compound & space group & system & theory & remark & result & experimental value \\
\hline
Ag3SiO4 & C2/c & - & DFT (r2SCAN) & the magnetic order is undecided & magnetization M 0.08 Bohr magnetons per atom & - \\
RbTaNb2O8 & P2/c & - & hybrid DFT (HSE06) & - & computed E$_{g}$^dir 5.11 eV & - \\
α-quartz SiO$_{2}$ & - & - & DFT (r2SCAN) & - & electron density-of-states effective mass 0.50 m₀; density of states effective mass of holes m$_{dh}$ 11.72 m₀; smallest vertical gap to the next band up among states near the conduction band edge 3.34 eV; minimum directional electron effective mass 0.50 m₀; heaviest principal electron mass 0.51 m₀; splitting between the spin-up and spin-down conduction band minima 0.00 eV & SiO2 (amorphous): electron mass 0.5 m_e (film, tunnelling effective mass, thermally grown thin oxide, Fowler-Nordheim tunnelling) \\
(001)-oriented Ti$_{3}$Re$_{2}$AuHg surface & I4mm & - & DFT (r2SCAN) & - & H adsorption energy (r2SCAN) 0.03 eV & - \\
Al$_{3}$RuO$_{6}$ & R3 & - & DFT (r2SCAN) & - & bulk modulus K 249 GPa & - \\
Al$_{2}$Si$_{2}$O$_{7}$ & C2/c & - & an optimally tuned hybrid & - & computed bandgap 9.28 eV & - \\
LaYMgTeSe3 & Pnma & - & DFT (r2SCAN) & - & calculated density 4.85 g cm⁻³; energy relative to the most stable decomposition products 48 meV/atom; cohesive energy 4.69 eV atom⁻¹ & - \\
FeZrN2 & R-3m & - & DFT (r2SCAN) & - & largest atomic magnetic moment 3.54 Bohr magnetons; μ_0M_s 0.00 T; magnitude of the spin polarization at the Fermi level 0.00 %; E(lowest non-FM order) − E(FM) -36 meV per magnetic atom & - \\
LiLa$_{2}$FeO$_{6}$ & R$\bar{3}$ & - & r2SCAN+U & - & formation energy per atom -2.76 eV atom⁻¹ & - \\
Ga$_{2}$Ge$_{2}$AsTe & P$\bar{3}$m1 & neutral missing germanium atom & DFT (r2SCAN) & - & total magnetic moment difference (cell with one vacancy minus perfect cell) 0.00 Bohr magnetons & - \\
Ti3Ga2N2 & P-3m1 & (01-14) surface & DFT (r2SCAN) & - & surface energy γ 1.36 J/m2 & - \\
Rb$_{2}$BeSiO$_{4}$ & F$\bar{4}$3m & - & DFT (r2SCAN) & - & magnetization M 0.00 Bohr magnetons per atom & - \\
Sr$_{2}$MnTiO$_{6}$ & P4/mbm & - & DFT (r2SCAN) & - & largest atomic magnetic moment 2.41 Bohr magnetons; μ_0M_s 0.00 T; E(lowest non-FM order) − E(FM) -65 meV per magnetic atom & - \\
CsZr$_{2}$(AsO$_{4}$)$_{3}$ & P2$_{1}$3 & - & hybrid DFT (HSE06) & - & computed E$_{g}$^dir 6.45 eV & - \\
NdPa$_{4}$O$_{10}$ & R$\bar{3}$m & neutral missing oxygen atom, O-rich regime & DFT (r2SCAN) & - & energy of formation 6.21 eV & - \\
(01$\bar{1}$1)-oriented Th$_{2}$PO$_{2}$ surface & P$\bar{3}$m1 & - & DFT (r2SCAN) & - & work function Φ 2.21 eV & - \\
NiV$_{2}$O$_{6}$ & P$\bar{1}$ & - & r2SCAN+U & - & bulk modulus K 108 GPa & - \\
Ge$_{2}$TeSe$_{3}$ & Cmm2 & - & r2SCAN+rVV10 & - & computed bandgap 0.00 eV & - \\
(001)-oriented α-MoSi$_{2}$ surface & - & sites: 1 & RPA, on RPBE's structures & - & carbon adsorption energy in the random phase approximation 1.51 eV; oxygen adsorption energy in the random phase approximation -0.25 eV; adsorption energy difference (C minus O) in the random phase approximation 1.77 eV & - \\
K2Ra2BaO4 & Cm & - & DFT (r2SCAN) & - & calculated density 5.52 g cm⁻³; energy relative to the most stable decomposition products 34 meV/atom; cohesive energy 4.09 eV atom⁻¹ & - \\
RuNbO$_{4}$ & I4$_{1}$md & - & DFT (r2SCAN) & - & elongation ratio of the Wulff shape 1.31; ECS flatness 1; Wulff area fraction of the main facet family 54 %; mean specific surface energy of the Wulff polyhedron 1.26 J/m2; energy of formation of a 5 nm nanocrystal -1.996 eV atom⁻¹; equilibrium crystal shape (ECS) sphericity Ψ 0.89 & - \\
Hg$_{2}$P$_{2}$Se$_{6}$ & C2/m & - & r2SCAN+rVV10 & - & volume per atom 27.1 A^3/atom & Hg2P2Se6 (C2/c): volume 25.06 Å³/atom (diffraction) \\
(101)-oriented Ca$_{2}$InThTe$_{4}$ surface & I4/mmm & - & r2SCAN+rVV10 & - & surface energy γ 0.57 J/m2 & - \\
Na$_{2}$BaPb$_{2}$TeSe$_{3}$ & R3m & - & r2SCAN+rVV10 & - & formation energy per atom -1.16 eV atom⁻¹ & - \\